Computed values

With DFT (PBEsol), we obtain for Ac3Os (P-3m1) a volume of 37.5 Å^3/atom.
With r2SCAN+rVV10, we obtain for HfGe2Te5 (Cmcm, no. 63) a volume of 30.2 Å^3/atom.
Calculations on MoGa4 (Im-3m) with r2SCAN meta-GGA yield a volume of 19.9 Å^3/atom.
Calculations on WMo2Se6 (P-6m2, no. 187) with r2SCAN+D4 yield a volume of 21.4 Å^3/atom.
With r2SCAN+rVV10, we obtain for Na2SbAsSe4 (P1, no. 1) a volume of 26.5 Å^3/atom.
With r2SCAN+rVV10, we obtain for Sn7Mo3Se6 (P-6m2, no. 187) a volume of 24.0 Å^3/atom.
With r2SCAN meta-GGA, we obtain for NiCuAu2 (P4/mmm) a volume of 14.2 Å^3/atom.
Calculations on ReRh2 (Cmcm) with r2SCAN meta-GGA yield a volume of 13.9 Å^3/atom.
With r2SCAN+rVV10, we obtain for demicheleite-(Cl) (bismuth thiochloride) (Pnma, no. 62) a volume of 25.7 Å^3/atom. Experiment gives BiSCl (Pnma) a volume of 25.33 Å³/atom (diffraction).
With DFT (PBEsol), we obtain for CaEr2Hg6 (P6/mmm, no. 191) a volume of 22.9 Å^3/atom.
Calculations on gallium monoselenide (P2/m, no. 10) with r2SCAN+rVV10 yield a volume of 25.6 Å^3/atom. Experimentally, GaSe (P63/mmc) has a volume of 24.13 Å³/atom (diffraction).
With r2SCAN meta-GGA, we obtain for Zr5Ga3 (P63/mcm, no. 193) a volume of 20.4 Å^3/atom.
With r2SCAN+rVV10, we obtain for Sr3As12P2 (P21/c, no. 14) a volume of 25.6 Å^3/atom.
With r2SCAN meta-GGA, we obtain for Pt2InS3 (R-3m, no. 166) a volume of 21.8 Å^3/atom.
Calculations on ScCuZnP2 (P3m1, no. 156) with r2SCAN meta-GGA yield a volume of 16.2 Å^3/atom.
Calculations on ZrSb (Cmcm) with r2SCAN meta-GGA yield a volume of 23.8 Å^3/atom.
Calculations on Rb2PtI6 (I4/m) with r2SCAN+rVV10 yield a volume of 38.5 Å^3/atom. In experiments on Rb2PtI6 (Fm-3m), the volume is 39.20 Å³/atom (diffraction).
Calculations on Sr3Ge2O4Te3 (R3m, no. 160) with r2SCAN+rVV10 yield a volume of 23.0 Å^3/atom.
With r2SCAN meta-GGA, we obtain for Tm2CuNiO6 (R3, no. 146) a volume of 10.5 Å^3/atom.
Calculations on Zr3Ru3Sb2As (P-62m) with r2SCAN meta-GGA yield a volume of 18.1 Å^3/atom.
With r2SCAN meta-GGA, we obtain for LuNiP (P-6m2) a volume of 15.9 Å^3/atom.
Calculations on Yb2IrIn8 (P4/mmm) with r2SCAN meta-GGA yield a volume of 23.4 Å^3/atom.
With r2SCAN+rVV10, we obtain for CaCd2As2 (P-3m1, no. 164) a volume of 23.8 Å^3/atom. When CaCd2As2 (P-3m1) is measured, the volume is 23.99 Å³/atom (diffraction).
With DFT (PBEsol), we obtain for CsAcO2 (R3m) a volume of 22.3 Å^3/atom.
Calculations on Ba2TiGeO6 (Fm-3m, no. 225) with r2SCAN meta-GGA yield a volume of 12.3 Å^3/atom.
With r2SCAN+rVV10, we obtain for CaBe2As2 (P-3m1) a volume of 17.5 Å^3/atom.
With r2SCAN+rVV10, we obtain for TlSbSe2 (R3m, no. 160) a volume of 28.4 Å^3/atom. When TlSbSe2 (Cmmm) is measured, the volume is 28.21 Å³/atom (diffraction).
Calculations on antiperovskite La3InC with r2SCAN meta-GGA yield a volume of 29.0 Å^3/atom.
Calculations on Sr4Re7O28Br (P-4) (no spin) with r2SCAN meta-GGA yield a volume of 21.7 Å^3/atom.
With r2SCAN meta-GGA, we obtain for LiIr(SO4)2 (C2/m, no. 12) a volume of 11.1 Å^3/atom.
With r2SCAN+rVV10, we obtain for Bi2AuGeSe5 (P2/m, no. 10) a volume of 26.9 Å^3/atom.
With r2SCAN+rVV10, we obtain for CdTaS2 (P63/mmc, no. 194) a volume of 20.2 Å^3/atom.